Computed values

Zr6ON (R32, no. 155), neutral missing O atom, O-rich by r2SCAN meta-GGA -> unrelaxed E_form 6.31 eV, total moment difference (final − initial) 0.0 Bohr magnetons
Mg6SeS5(111) surface (C2/m, no. 12), top layer Mg2S2, then Mg2SeS by r2SCAN meta-GGA -> E_surf 0.75 J/m^2
BaCuAl (P4/nmm) by r²SCAN+rVV10 -> local magnetic moment on Ba 0.05 Bohr magnetons
C7H4O3Pb (P21/c, no. 14) by r²SCAN+rVV10 -> single-layer electron affinity 2.09 eV, monolayer thickness excluding van der Waals radii 9.55 Å, bulk layer spacing d 9.16 Å, closest atomic contact between neighboring layers 2.52 Å
Sr3CuPtO6 (C2/c) by r2SCAN meta-GGA -> cell volume per atom 13.8 Å³/atom [experimental value: volume = 13.80 Å³/atom (293 K, diffraction)]
wurtzite InN (P63mc), V on In's site, in equilibrium with the phases into which the crystal would decompose by r²SCAN with HSE06 band edges (remark: further charges may be stable; Its formation energy is below zero at every Fermi level, so either the crystal takes up this defect in bulk, or a competing phase that would limit it isn't listed) -> formation energy (EF = Eg/2) -1.29 eV
fct FePt, dilute solid solution of tantalum by r2SCAN meta-GGA (remark: it replaces Fe) -> solution enthalpy at the solid solubility limit 0.08 eV, volume difference relative to the pure host 4.6 Å³ per solute atom, impurity moment μ_imp -0.3 Bohr magnetons
NiAs-type PtBi(11-20) surface, top layer PtBi, then PtBi by r2SCAN meta-GGA -> surface relaxation Δz of the outer Bi atoms (relative to the slab center, outward positive) 0.04 Å, surface relaxation Δz of the outer Pt atoms (relative to the slab center, outward positive) -0.34 Å
monoclinic ZrO2, Ge–Cl complex (Ge_Zr–Cl_O) by r2SCAN meta-GGA -> E_bind (energy released on pairing) for Cl_O[1+] + Ge_Zr[0] ⇌ (Cl_O-Ge_Zr)[1+] 1.19 eV, E_bind (energy released on pairing) for Cl_O[1+] + Ge_Zr[2−] ⇌ (Cl_O-Ge_Zr)[1−] 1.08 eV
CdZn4Se4S(010) surface (Imm2, no. 44), top layer Zn, then Se, Se, Zn and CdS, from the bulk band edges by HSE06 hybrid DFT -> ionisation energy 6.34 eV
La4As3 (I-43d, no. 220), neutral missing La atom, La-rich by r²SCAN+rVV10 -> unrelaxed E_form 2.64 eV
MgO (Fm-3m, no. 225), interstitial P (P_i) diffusion, rock-salt, charge state -1 by HSE06 hybrid DFT -> 3D migration barrier 1.22 eV